Compound; Symmetry; System; Theory; Volume per atom [Å^3/atom]; experimental value
ZrNbO4; No. 166; -; PET-OMat-S (machine-learned potential); 10.9; -
ZrWSe3Te; No. 156; -; vdW-DF; 27.1; -
ZrTiN2; No. 166; -; PET-OMAD-S (machine-learned potential); 10.5; -
monoclinic LiYO2; -; +2.4% isotropic strain within the (001) plane; DFT (PBE); 13.5; unstrained LiYO2 (P21/c): volume = 12.87 Å³/atom (diffraction)
CsCl-type PdLi; No. 221; -; r2SCAN meta-GGA; 13.1; volume = 13.19 Å³/atom (diffraction)
TiS2; P-3m1; -; PBE+D3(BJ); 17.9; volume = 19.14 Å³/atom (diffraction)
CsKHCl; P4mm; -; optB88-vdW; 33.0; -
Sn2Si3Ge5; R3m; -; GFN1-xTB (tight binding); 24.9; -
VW2Si6; No. 69; -; optB86b-vdW; 13.4; -
CSn3; No. 115; -; DFT (PBEsol); 23.7; -
KBSe2; No. 8; pressure: 5 GPa; DFT (PBEsol); 20.9; -
Ti2SiGe; No. 187; -2.4% isotropic strain within the (0001) plane; DFT (PBEsol); 16.6; -